DFT results

Q: What does MACE-MPA-0+D3(BJ) (machine-learned potential) give for a V_Si^{×} center in thortveitite-type indium disilicate (33 atoms per supercell, pure elements as reference)?
A: The E_f is 14.90 eV.

Q: What does PET-OMat-S (machine-learned potential) give for Si [Cmcm]?
A: The atomic volume is 20.4 Å³ per atom.
Measurements on Si (Fd-3m) find a volume of 20.02 Å³/atom (diffraction).

Task: estimate the PBE+D3(BJ) result for a (100) slab of AgAl3 [C2/m] (slab thickness = 4.8 Å).
Answer: work function φ 4.29 eV

Task: estimate the GGA-PBEsol result for a (100) slab of CrB-type nickel monoboride (slab thickness = 8.7 Å).
Answer: work function φ 5.04 eV